Calculated properties

Zn-La-Ag compound ZnLaAg₂ [R-3m, no. 166]
functional: LDA
volume: 21.0 Å³ per atom

AlNbO4 [I41md]
functional: PET-MAD-S 1.6 (machine-learned potential)
volume: 10.3 Å³ per atom

wurtzite zinc telluride, uniaxial strain ε = -0.75% along [11-20]
functional: PET-OMat-S (machine-learned potential)
volume: 29.5 Å³ per atom
expt.: unstrained ZnTe (P63mc): volume 27.59 Å³/atom (diffraction)

Fe₆Co₃SiGe₂ [C2/m, no. 12]
functional: PET-OMat-S (machine-learned potential)
volume: 11.6 Å³ per atom

MoFe8 [I4/mmm]
functional: PET-OMat-S (machine-learned potential)
volume: 11.9 Å³ per atom

Cs₂Pb₂I₅Br [Amm2, no. 38]
functional: AM05
volume: 47.5 Å³ per atom

Mo-Mn-Al compound MoMn₂Al [Fm-3m, no. 225], under biaxial strain of -3% in the (001) plane
functional: r²SCAN
remark: doubtful
volume: 14.2 Å³ per atom

W-Pd compound WPd₃ [I4/mmm, no. 139], at 5 GPa
functional: EAM (force field)
volume: 15.3 Å³ per atom

Cu₂GaAlS₂Se₂ [C2, no. 5]
functional: MACE-MPA-0 (machine-learned potential)
volume: 20.7 Å³ per atom

hexagonal InGaO3 [P63/mmc]
functional: MACE-MPA-0 (machine-learned potential)
volume: 12.0 Å³ per atom
expt.: volume 11.42 Å³/atom (diffraction)

Y-Ni-In compound YNiIn₂ [Cmcm, no. 63]
functional: PET-OMat-S (machine-learned potential)
volume: 21.0 Å³ per atom
expt.: volume 20.52 Å³/atom (diffraction)

PtSeTe [P-3m1, no. 164], uniaxial strain ε = -2.25% along [1-100]
functional: optB88-vdW
volume: 24.0 Å³ per atom